Simulation summary

Formula & Space group & System & Functional & Result & experiment \\
\hline
BaPbF6 & R-3m, no. 166 & - & PBEsol & cell volume per atom 15.7 Å3/atom & volume = 15.08 Å³/atom (diffraction) \\
InGaZnO4 & R3m, no. 160 & (0001)-plane biaxial strain: -2% & PBEsol & computed minimum direct band gap 1.218 eV & unstrained InGaZnO4 (R-3m): band gap = 3.5 eV (single crystal) \\